Computed values

Crystal & Space group & Case & Functional & Theoretical maximum gap around the Fermi energy [eV] & Theoretical ε(lowest unoccupied) − ε(highest occupied) [eV] & measured \\
\hline
wurtzite CdTe & P63mc & - & PBE+D3(BJ) & 0.777 & 0.777 & CdTe (P63mc): band gap 1.47 eV (film, UV-Vis absorption) \\
SrInAs & P3m1, #156 & Na$_{\mathrm{Sr}}$ center, doped with 25% sodium & DFT-PBEsol & 0.212 & 0.000 & - \\
Ba2SrTi3O9 & Amm2 & N substituting for O (site 3 of 5), 5.56% N & DFT-PBE & 0.780 & 0.668 & - \\
KLiNb$_{2}$O$_{6}$ & C2, #5 & - & mBJ & 4.389 & 4.389 & - \\
CdZnIn$_{4}$O$_{8}$ & F$\bar{4}$3m, #216 & - & PBE+D3 & 1.204 & 1.204 & - \\
In$_{2}$GaAlO$_{6}$ & P$\bar{6}$m2, #187 & Ga$_{\mathrm{In}}^{0}$ center, supercell of 30 atoms & HSE06@PBE & 3.063 & 3.063 & - \\
GaAlN$_{2}$ & Cm, #8 & Zn$_{\mathrm{Al}}$ center (site 1 of 3), substitution level 1/9 & DFT-PBEsol & 2.672 & 0.000 & - \\
GeC$_{7}$ & P$\bar{4}$3m, #215 & Li$_{\mathrm{i}}^{0}$ center, supercell of 32 atoms & DFT (LDA) & 2.197 & 0.000 & - \\